ordered Ge0.2Si0.8 in R3m, +1.5% biaxial strain in the (0001) plane; PET-MAD-S 1.6 (machine-learned potential); mean atomic volume: 21.1 A^3/atom
Ga6PAs5 in P3m1, +2.4% biaxial strain in the (10-10) plane; r2SCAN; mean atomic volume: 23.1 A^3/atom
Nb2BiLiO6 in P4/mmm; SevenNet-l3i5 (machine-learned potential); mean atomic volume: 13.2 A^3/atom
LiAg5F6 in P-3m1; PBE; mean atomic volume: 13.8 A^3/atom
Sn3PbSe8 in Cmmm; PET-OMat-S (machine-learned potential); mean atomic volume: 29.7 A^3/atom
ordered CdS0.5Se0.5 in P4/mmm, at 2 GPa; LDA; mean atomic volume: 20.1 A^3/atom
Cu2CdO3 in I-4m2; MACE-MPA-0 (machine-learned potential) (remark: doubtful: it relaxed to a cell whose proportions differ from the given one's by over 8%); mean atomic volume: 13.0 A^3/atom
orthorhombic yttrium orthochromite, -0.5% biaxial strain in the (001) plane; MACE-MPA-0 (machine-learned potential) (remark: not the ground state); mean atomic volume: 11.4 A^3/atom
ZnSnSe2 in R-3m; PBE; mean atomic volume: 23.4 A^3/atom
Li2NbBiO6 in R3; PET-OMAD-S+D3(BJ) (machine-learned potential); mean atomic volume: 11.2 A^3/atom
ceria (CeO2) in Fm-3m; SCAN; mean atomic volume: 13.4 A^3/atom [experiment: volume 13.20 Å³/atom (diffraction)]
TaHfSiO6 in Imm2; SevenNet-0 (machine-learned potential); mean atomic volume: 9.9 A^3/atom
NiCoWMn in Fmmm, -0.75% biaxial strain in the (001) plane; LDA; mean atomic volume: 11.1 A^3/atom
CdPbS2O6 in Pm; MACE-MPA-0 (machine-learned potential); mean atomic volume: 14.8 A^3/atom
NiCoFe4 in Pm; PBEsol; mean atomic volume: 10.9 A^3/atom
Mn2CaSb2 in P-3m1, -0.8% biaxial strain in the (0001) plane; PET-OMat-S (machine-learned potential); mean atomic volume: 26.4 A^3/atom